Calculated properties

Within PBEsol, LaFe2Si2 (No. 139) is found to have an atomic volume of 15.7 Å³ per atom.
Within r2SCAN+rVV10, against HSE06's band edges, a Cr substitutional on Ge (CrGe) in Ag2ZnGeTe4 (No. 82) is found to have an acceptor ionization energy of 0.58 eV, a deepest defect energy level (above the VBM or below the CBM, whichever is closer) of 0.31 eV, a photon energy ħω_max at the maximum of the defect emission band of 0.47 eV and a defect capture barrier Eb (classical) of 0.52 eV.
The (101) surface plane of Tc5Si3 (No. 140) was studied in r2SCAN, where its surface energy σ equals 2.15 J/m^2.
The (210) surface of Ti6AlSb (Pm-3) was studied in PBEsol, where its surface energy σ equals 1.92 J/m^2.
Tl2ZnGeTe4 (I-42m) was studied in HSE06, where its hole Fermi surface complexity factor (HSE06) equals 2.9, its smallest principal hole effective mass (HSE06) equals 0.40 m0, its largest eigenvalue of the HSE06 hole effective mass tensor equals 3.13 m0, its min[E_VB1(k) − E_VB2(k)] for the top two valence bands near the VBM (HSE06) equals 0.38 eV, its assured p-type complexity factor at the HSE06 level equals 2.9 and its assured DOS mass md* for holes from HSE06 equals 1.15 m0.
NdSbO4 (No. 14) was studied in r2SCAN, where its calculated density equals 6.84 g/cm3 and its energy relative to competing phases equals -58 meV atom⁻¹.
Within r2SCAN+rVV10, BaC2O2N4·3H2O (P21/c) is found to have an E_exfol of 33.9 meV/Å².
Within r2SCAN, ScNi2In (Fm-3m) is found to have an atomic volume of 15.1 Å³ per atom.
Ag2HgSiTeSe3 (No. 8) was studied in r2SCAN+rVV10, where its G equals 13 GPa and its tensile modulus equals 34 GPa.
Within r2SCAN, the (0001) surface plane of Zr2SnC MAX phase (No. 194) is found to have a surface energy σ of 1.88 J/m^2.
Within r2SCAN, Ru63Cu (Fmm2) is found to have a bulk elastic modulus of 336 GPa.
Within RPBE, the (001) surface plane of BaNbMo2Te3 (No. 11) is found to have a H adsorption energy (RPBE) of 0.11 eV, an OH adsorption energy (RPBE) of -1.333 eV and a ΔE_H* − ΔE_OH* from RPBE of 1.44 eV.
Within r2SCAN+rVV10, the (11-26) surface plane of ordered HgSe0.2S0.8 (No. 160) is found to have a surface energy σ of 0.40 J/m^2.
Within r2SCAN+rVV10, BaInSb (No. 129) is found to have a Wulff-averaged surface energy of 0.35 J/m^2, a percentage of total facet area from the dominant form in the equilibrium morphology of 53 %, an equilibrium crystal shape (ECS) flatness of 1, an elongation of the crystal's equilibrium form of 1.26, a sphericity Ψ of the equilibrium particle shape of 0.88 and an E_f of a 5 nm nanoparticle of -0.603 eV atom⁻¹.
The (10-12) surface plane of LaCuSi (No. 194) was studied in r2SCAN, where its work function equals 3.35 eV.
Within r2SCAN, SrCu2Al3 (No. 63) is found to have a G of 54 GPa and a tensile modulus of 132 GPa.
Within PBEsol, the (40-3) surface plane of Ti8Si (No. 12) is found to have a surface energy σ of 2.11 J/m^2.
The (100) surface plane of ordered Mg0.25Zn0.75Te (No. 115) was studied in r2SCAN+rVV10, where its surface energy σ equals 0.44 J/m^2.
Within HSE06, GeSi7O16 (P3121) is found to have an atomic volume of 13.2 Å³ per atom.
Measurements on Dy2MgSi2 (P4/mbm) find a volume of 21.36 Å³/atom (diffraction). Within r2SCAN, Dy2MgSi2 (No. 127) is found to have an atomic volume of 21.6 Å³ per atom.
Within HSE06, Li3CuFe2O6 (No. 12) is found to have a theoretical VBM–CBM gap of 1.94 eV.
pyrochlore La2Ti2O7 (No. 227) was studied in r2SCAN+rVV10, where its total magnetic moment per atom equals 0.00 Bohr magnetons per atom.
As measured, BaSi (Cmcm) has a volume of 30.97 Å³/atom (diffraction) and a formation enthalpy of -100.2 kJ/mol (powder, Knudsen effusion vapour pressures). BaSi (No. 63) (compare: elements) was studied in RPBE, where its volume calculated with the RPBE functional equals 32.81 Å³ per atom and its ΔEf (RPBE) equals -0.413 eV atom⁻¹.
Experimentally, BAs (F-43m) has a shear modulus of 128 GPa (zinc blende, single crystal, from measured elastic constants) and a Young's modulus of 388 GPa (cubic, single crystal). c-BAs was studied in r2SCAN+rVV10, where its G equals 138 GPa and its tensile modulus equals 313 GPa.